{"compound": "trigonal ordered Cd₀.₅Zn₀.₅Te", "space_group": "P3m1", "method": "PBEsol+D3", "volume per atom [Å³ per atom]": 29.9}
{"compound": "CdI2-type platinum diselenide", "experiment": "volume = 20.18 Å³/atom (diffraction)", "method": "rev-vdW-DF2", "volume per atom [Å³ per atom]": 20.6}
{"compound": "FeB-type titanium monosilicide", "system": "-2.4% uniaxial strain along [100]", "method": "DFT-LDA", "volume per atom [Å³ per atom]": 14.1}
{"compound": "shandite-type Ni3Pb2Se2", "space_group": "R-3m", "system": "+1.5% biaxial strain in the (10-10) plane", "experiment": "unstrained Ni3Pb2Se2 (R-3m): volume = 18.59 Å³/atom (diffraction)", "method": "GGA-PBEsol", "volume per atom [Å³ per atom]": 18.5}